PET-OMAD-S (machine-learned potential) run on Mg2CuAlSe4 in I-42m, -1.5% biaxial strain in the (100) plane finished: V/N = 23.4 Å3/atom
r2SCAN+D3(BJ) run on cubic tricopper silicide (Cu3Si) in No. 221 finished: V/N = 11.5 Å3/atom
PET-OMat-S (machine-learned potential) run on monoclinic copper germanium sulphide, (001)-plane biaxial strain: +1.5% finished: V/N = 19.2 Å3/atom
AM05 run on hexagonal BeNaAs in No. 194 finished: V/N = 18.8 Å3/atom [experimental value: volume 18.85 Å³/atom (diffraction)]
HISS run on orthorhombic PdKCsCl4 in No. 47 finished: V/N = 33.8 Å3/atom
r2SCAN+D3(BJ) run on triclinic Hf3Se3S2Te in No. 1 finished: V/N = 25.6 Å3/atom
r2SCAN+rVV10 run on rock-salt lead monosulfide finished: V/N = 26.2 Å3/atom [experimental value: volume 25.98 Å³/atom (200 K, diffraction)]
r2SCAN meta-GGA run on tetragonal Ge2HfO4 in No. 135 finished: V/N = 15.6 Å3/atom
HSE06 hybrid DFT run on tetragonal KCl2 in No. 139 finished: V/N = 35.4 Å3/atom
r2SCAN meta-GGA run on Mg5SSe4 in I4/mmm, +0.75% biaxial strain in the (001) plane finished: V/N = 20.1 Å3/atom
r2SCAN meta-GGA run on monoclinic ordered Cs0.75Rb0.25Te in No. 6 finished: V/N = 44.7 Å3/atom
r2SCAN meta-GGA run on tetragonal aluminium antimonide (AlSb) in No. 136 finished: V/N = 31.0 Å3/atom [experimental value: AlSb (F-43m): volume 28.86 Å³/atom (diffraction)]
DFT (PBEsol) run on trigonal SnSi6C in No. 156 finished: V/N = 19.0 Å3/atom
PET-OMAD-S (machine-learned potential) run on tetragonal Sr2SeH2 in No. 139 finished: V/N = 19.4 Å3/atom
DFT-LDA run on trigonal Au7Pd2 in No. 162 finished: V/N = 16.3 Å3/atom
DFT (PBEsol) run on tetragonal RuRb2O2Cl4 in No. 139 finished: V/N = 25.4 Å3/atom
GFN1-xTB (tight binding) run on hexagonal ordered W0.75Mo0.25Se2 in No. 187, (0001)-plane biaxial strain: -1.2% (remark: doubtful: it relaxed to a cell whose proportions differ from the given one's by over 8%) finished: V/N = 18.6 Å3/atom
HSE06 hybrid DFT run on cubic MgBa3O in No. 221 finished: V/N = 35.1 Å3/atom
DFT (PBEsol) run on tetragonal HgCu3Ti4 in No. 139 finished: V/N = 14.7 Å3/atom
SCAN+rVV10 run on monoclinic W2ZrS5Se in No. 8, under 6 GPa finished: V/N = 18.2 Å3/atom
SCAN run on stishovite (silicon(IV) oxide) in No. 136 finished: V/N = 7.8 Å3/atom [experimental value: volume 7.75 Å³/atom (diffraction)]
r2SCAN meta-GGA run on baddeleyite-type hafnium(IV) oxide finished: V/N = 11.5 Å3/atom [experimental value: volume 11.53 Å³/atom (diffraction)]
PET-MAD-S 1.6 (machine-learned potential) run on hexagonal InPdBa in No. 187 finished: V/N = 30.1 Å3/atom
DFT-LDA run on PtAgCu2 in P2/m finished: V/N = 13.4 Å3/atom